{"formula": "LiAlSi", "sg": "F-43m", "xc": "r²SCAN", "volume [Å³/atom]": 17.2, "observed": "volume 17.38 Å³/atom (diffraction)"}
{"formula": "orthorhombic In2 S1 Se3 Zn1", "sg": "#38", "xc": "optB86b-vdW", "volume [Å³/atom]": 26.9}
{"formula": "trigonal Ga1 N2 Si2", "sg": "#164", "xc": "GGA-PBEsol", "volume [Å³/atom]": 14.0}
{"formula": "orthorhombic Be2 F6 Sn1", "sg": "#65", "xc": "r²SCAN+rVV10", "volume [Å³/atom]": 11.7}
{"formula": "monoclinic Cs2Ti2O5 (cesium dititanate)", "sg": "#12", "xc": "r²SCAN", "volume [Å³/atom]": 18.0}
{"formula": "ThSi2-type barium digermanide", "xc": "GGA-PBE", "volume [Å³/atom]": 28.7, "observed": "volume 27.93 Å³/atom (diffraction)"}
{"formula": "tetragonal Cs1 Pd5 S2 Sb1", "sg": "#123", "xc": "GGA-PBEsol", "volume [Å³/atom]": 19.4}
{"formula": "orthorhombic Ba1 Se2 Zn1", "sg": "#36", "xc": "r²SCAN", "volume [Å³/atom]": 28.2}